HfS2 (P-3m1): calculated and measured properties

Density
- calculated, DFT (r2SCAN): 5.7 g/cm³
- calculated, DFT (PBE): 5.08 g/cm³
- expt.: 6.03 g/cm³ (hexagonal, theoretical density)
- expt.: 6 g/cm³ (hexagonal)
- expt.: 6.18 g/cm³ (pycnometry)

Bulk modulus
- calculated, DFT (r2SCAN): 28 GPa
- expt.: 31.9 GPa

Electronic dielectric constant
- calculated, DFT (r2SCAN): 6.96
- expt.: 5.3 (CdI2 type, in the basal plane, 298 K, infrared reflectance)
- expt.: 6.2 (CdI2 type, in the basal plane, 298 K, infrared reflectance)
- expt.: 6.3 (in the basal plane, FTIR micro-reflectance)

Band gap
- calculated, DFT (PBE): 1.25 eV
- calculated, DD-RSH-CAM with spin-orbit coupling: 2.32 eV
- calculated, hybrid DFT (HSE06): 2.07 eV
- calculated, DFT (r2SCAN): 1.55 eV
- expt.: 1.96 eV
- expt.: 2.0 eV (indirect)